## TiSnPtS6 (R3), +1% biaxial strain in the (0001) plane
TASK results
calculated smallest direct gap: 1.242 eV

## TaW3 (Immm), -3% biaxial strain in the (100) plane
r²SCAN results
volume: 15.8 Å³ per atom

## Co6VSi4 (P-6m2), on the lattice of Co6ZrSi4
BEEF-vdW results
net moment: 0.24 μB per atom

## MgAuF5 (P-1)
r²SCAN results
bulk modulus: 41 GPa

## Ru3AgCo3 (R3m)
PET-OMat-S (machine-learned potential) results
lowest optical phonon at the zone centre (negative if imaginary): 50.23 cm⁻¹

## LiNbO3 (P4mm)
GGA-PBEsol results
volume: 12.4 Å³ per atom
measured: LiNbO3 (R3c): volume 10.63 Å³/atom (293 K, diffraction)

## B3AlSb4 (Amm2)
r²SCAN results
transverse speed of sound in a polycrystal: 3.353 km/s
elastic Debye temperature: 399.6 K

## MnCo2Pb (Fm-3m)
MACE-MPA-0 (machine-learned potential) results
shear modulus (Hill average): 62.05 GPa
Young's modulus (Hill average): 164.2 GPa
elastic constant C11: 201.7 GPa
elastic constant C12: 130.9 GPa
elastic constant C44: 90.32 GPa
Poisson's ratio (Hill average): 0.323

## Ti5CrMn6 (Immm), -1.5% uniaxial strain along [010]
BEEF-vdW results
calculated band gap: 0.00 eV

## ZrAg3S4 (P-43m)
r²SCAN results
density of states within about 0.2 eV of the Fermi level: 0.816 states/eV per atom
shear modulus (Hill average): 9.20 GPa
Young's modulus (Hill average): 24.55 GPa
elastic constant C11: 54.07 GPa
elastic constant C12: 9.98 GPa
elastic constant C44: 4.65 GPa

## Fe2IrZn (Cmmm), spins parallel
rMS-RPBEl results
density of states within about 0.4 eV of the Fermi level: 0.693 states/eV per atom
spin polarisation near the Fermi level: -21.64 %
largest spin moment on one atom: 2.720 μB

## Ir5Co7 (P3m1)
TM results
remark: not the ground state
net moment: 1.11 μB per atom

## In2Ga2B4AsP7 (P1), P1 order with 26% unlike pairs
PET-OMat-S (machine-learned potential) results
remark: doubtful: a label or description may not fit the structure that was computed
energy relative to the P1 order with 32% unlike pairs: 11.41 meV/atom

## Fe6CSi2 (P-62m), no spin
r²SCAN results
lattice constant a: 6.262 Å
lattice constant c: 2.572 Å
density: 7.668 g/cm³
mean distance to the nearest neighbour: 2.145 Å

## ordered Cd0.2Hg0.2Zn0.6Se (R3m)
HSE results
remark: doubtful: it includes the strain energy of another functional's geometry
energy of formation: -0.71 eV per atom

## ScBiO4 (Cmmm), -0.5% biaxial strain in the (010) plane
GW (G0W0@HSE06) results
onset of strong absorption (10 per μm): 3.837 eV
reflectance at 589 nm: 13.54 %
refractive index at 589 nm: 2.165
extinction coefficient at 589 nm: 0.000
refractive index at 193 nm: 2.074
extinction coefficient at 193 nm: 0.471

## orthorhombic perovskite SrMoO3 (Imma), +6.75% shear strain between [100] and [001]
r²SCAN+SOC results
calculated band gap: 0.00 eV

## VHfPtSe6 (P3m1)
LDA results
net moment: 0.13 μB per atom

## In3AuSb4 (P4/mmm)
PET-MAD-S 1.6 (machine-learned potential) results
bulk modulus: 52 GPa

## NbFe2B4 (Immm)
SevenNet-0 (machine-learned potential) results
volume: 8.8 Å³ per atom

## LaPdAs (I41md)
MACE-MPA-0 (machine-learned potential) results
bulk modulus: 85 GPa

## Sr2Hg3ZnGa4 (P-4m2)
r²SCAN results
lowest optical phonon at the zone centre (negative if imaginary): 24.19 cm⁻¹

## Al7PSb6 (I-4m2)
mBEEF results
remark: doubtful: it includes the strain energy of another functional's geometry
energy of formation: -0.32 eV per atom

## Ru4CoAl5 (P4/mmm)
MACE-MPA-0 (machine-learned potential) results
lowest optical phonon at the zone centre (negative if imaginary): 78.52 cm⁻¹